First-principles data

r²SCAN predicts that PbCl2-type BaCl₂ has an electronic dielectric constant of 3.06, a lowest zone-centre optical mode frequency of 35 cm⁻¹, an ω_max(Γ) with LO–TO splitting of 232 cm⁻¹ and a mean wavenumber of the polar vibrational modes of 91 cm⁻¹.
r²SCAN gives Ni2SnAs [P-6m2] a formation energy of -0.24 eV per atom.
r²SCAN+rVV10 predicts that BiF₅ [I4/m] (remark: without LO-TO splitting) has a maximum zone-center phonon frequency (no LO-TO splitting) of 598 cm⁻¹. When it is measured, the highest zone-centre phonon is 618 cm⁻¹ (powder, 293 K, infrared spectroscopy).
r²SCAN gives Ba₁₆Re₆O₃₇ [C2/m] a formation energy of -2.63 eV per atom.
r²SCAN predicts that CdZn(SCN)₄ [I4̄] has a mean atomic volume of 20.1 Å^3/atom.
r²SCAN+rVV10 predicts that (SCl₂)(Br₂) [P2/c] has a formation energy of -0.16 eV per atom.
r²SCAN, from the Fermi surface gives Sn₂TaS₂ [R3̄m] an average plasma frequency ω_p of 5.31 eV.
r²SCAN+rVV10 predicts that CaMgGeO₄ olivine has a formation energy of -2.73 eV per atom.
r²SCAN predicts that Li₆PCl₃ [P6̄m2] has a net magnetic moment μ of 0.00 μB per atom.
r²SCAN+rVV10 predicts that TaTe₂ [R3m] has a mean atomic volume of 27.6 Å^3/atom. In experiments on TaTe2 (C2/m), the volume is 26.32 Å³/atom (diffraction).
r²SCAN gives Li₂PdAg₃ [P3̄m1] a phonon-limited electrical resistivity at 300 K in the lowest-resistivity direction of 2.51 μΩ·cm, a resistivity anisotropy ρ_max/ρ_min of 5.99, a phonon contribution to the resistivity at 77 K (Ziman formula, r2SCAN meta-GGA) of 0.60 μΩ·cm, a r2SCAN phonon-limited TCR at 300 K of 0.365 % per K, a r2SCAN Drude scattering time τ at 300 K of 27.6 fs and a r2SCAN plasma frequency of 7.14 eV.
r²SCAN gives Ge₃P₂ [C2/m] a density of 3.84 g/cm³, a ΔE vs. competing phases of 39 meV per atom and an E_coh per atom of 3.66 eV per atom.